crystal	space group	system	method	remark	result	experiment
sphalerite zinc telluride	-	neutral vacant Te site, 32-atom cell, Zn-rich growth conditions	PBEsol+D3(BJ)	doubtful: it includes the strain energy of another functional's geometry	defect formation energy 3.08 eV	-
KMo₂AgC₂	P6̄m2, hexagonal	neutral Ag antisite on the C site, supercell size: 24 atoms, reference: pure elements	PBEsol	-	defect formation energy 2.70 eV	-
MoFe₂B₄	Immm, orthorhombic	(001) facet, 6.3 Å thick film	r2SCAN	doubtful	work function 4.32 eV	-
MgZnO2	Cm	(010) surface, 8.2 Å film	PBE	-	ionization potential 5.65 eV	-
CaBi₂O₆	Pmn2₁, orthorhombic	-	MACE-MPA-0 (machine-learned potential)	-	energy of formation -1.42 eV per atom	-
Fe₃Co₂Ni	P3̄m1, trigonal	(112̄0) facet, 6.0 Å thick film	PBE	-	surface energy 2.08 J/m²	-
ZrSn₃S₈	P3̄m1, trigonal	-	r2SCAN+D3(BJ)	-	hole mass (harmonic mean over directions) 0.622 m_e	-
Ti₃Pt₃Ge₂Si	P3m1, trigonal	(112̄0) facet, 8.4 Å thick film	PBEsol	-	electron affinity 4.00 eV	-
VTaC2	R-3m	(10-10) surface, 3.5 Å film	rev-vdW-DF2	-	density of states within about 0.2 eV of the Fermi level 0.582 states/eV per atom	-
TaVH	Cm, monoclinic	-	PET-OMat-S (machine-learned potential)	-	energy of formation -0.14 eV per atom	-
rock-salt LiCl	Fm-3m	(001) surface, 15.4 Å film	HSE06	-	electron affinity 1.00 eV	-
Ga₃AlAs₃Sb	Pm, monoclinic	neutral native Sb interstitial, supercell size: 32 atoms, reference: pure elements	PET-MAD-S 1.6+D3(BJ) (machine-learned potential)	-	defect formation energy 3.65 eV	-
Zn3SSe2	Cmc21	(100) surface, 17.6 Å film	PET-OMAD-S+D3(BJ) (machine-learned potential)	-	surface energy 0.64 J/m²	-
LiNbS3	R3c	(11-20) surface, 6.3 Å film	PBE	-	surface energy 0.25 J/m²	-
Mo₂Ta₂CN₃	P3m1, trigonal	neutral vacant N site (site 2 of 3), supercell size: 32 atoms, reference: pure elements	PET-MAD-S 1.6 (machine-learned potential)	-	defect formation energy 2.53 eV	-
Fe₂O₃ (iron(III) oxide)	R3̄c, rhombohedral	(0001) facet, 6.6 Å thick film	SevenNet-0 (machine-learned potential)	-	surface energy 0.99 J/m²	Fe2O3 (haematite, R-3c): mean surface energy 1.357 J/m² (surface free energy in vacuo)
Ge₂CO₂	I4̄m2, tetragonal	atomically thin sheet, 1L	PBE+D3(BJ)	-	mean distance to the nearest neighbour 1.847 Å; height between the outermost atoms 4.207 Å; lattice constant a 3.117 Å	-
ordered PbS₀.₈Se₀.₂	I4/mmm, tetragonal	-	LDA	-	elastic constant C44 17.47 GPa; Poisson's ratio (Hill average) 0.281; longitudinal speed of sound in a polycrystal 3.638 km/s; transverse speed of sound in a polycrystal 2.009 km/s; elastic Debye temperature 226.6 K	-
Si3C	P3m1	O substituting for C, 1 in 9	LAK	-	density of states within about 0.4 eV of the Fermi level 0.109 states/eV per atom	-
ordered In₀.₂₅Ga₀.₇₅N	P3m1, trigonal	neutral vacant Ga site (site 3 of 3), 32-atom simulation cell	r2SCAN	-	calculated widest gap near the Fermi level 0.350 eV; calculated gap between filled and empty levels 0.170 eV	In0.25Ga0.75N (alloy, P63mc): band gap 2.55 eV (film, 105 nm, 295 K, optical transmission)
Li₂CaSiO₄ (lithium calcium silicate)	I4̄2m, tetragonal	neutral vacant Ca site, 32-atom simulation cell	PBEsol	-	calculated widest gap near the Fermi level 5.441 eV; calculated gap between filled and empty levels 0.000 eV	-
Ga₄Al₂N₅P	P3m1, trigonal	neutral vacant N site (site 3 of 5), supercell size: 36 atoms, reference: pure elements	r2SCAN	-	defect formation energy 3.53 eV	-
PdPt₃Ge₄	Pm, monoclinic	-	r2SCAN+rVV10	doubtful: it includes the strain energy of another functional's geometry	energy of formation -0.48 eV per atom	-
Ta₂O₅ (tantala)	Cmmm, orthorhombic	(110) facet, 7.4 Å thick film	optB88-vdW	doubtful: it includes the strain energy of another functional's geometry	surface energy 0.80 J/m²	-
Hf₅Nb₃N₈	P2/m, monoclinic	neutral vacant Nb site (site 1 of 2), supercell size: 32 atoms, reference: pure elements	PET-OMat-S (machine-learned potential)	-	defect formation energy 0.46 eV	-
awaruite (Ni₃Fe)	-	(111) facet, 8.0 Å thick film	WC	doubtful: it includes the strain energy of another functional's geometry	surface energy 2.69 J/m²	-
GeSi11	P3m1	neutral Si vacancy (site 3 of 11), 48-atom cell, Si-rich	PBE	doubtful: it includes the strain energy of another functional's geometry	defect formation energy 3.21 eV	-
GaInAlN₃	C2/m, monoclinic	(100) facet, 22.5 Å thick film	r2SCAN	doubtful: it includes the strain energy of another functional's geometry	surface energy 2.32 J/m²	-
rock-salt TiC	Fm-3m	neutral C vacancy, 32-atom cell	r2SCAN	-	mean outward shift of the defect site's first shell of neighbours 0.084 Å; largest shift of a host atom 0.084 Å	-
FeCoB₂	Pmn2₁, orthorhombic	(100) facet, 4.5 Å thick film	PBE	-	mean distance to the nearest neighbour 1.939 Å; distance between the film's outermost nuclei 2.926 Å; shortest distance between two atoms 1.794 Å	-
CoPdNiSi6	Imm2	(100) surface, 7.7 Å film	MACE-MPA-0 (machine-learned potential)	-	surface energy 1.19 J/m²	-
WMoS₂Se₂	Cm, monoclinic	atomically thin sheet, number of layers: 2	LDA	-	cleavage energy 0.32 J/m²	-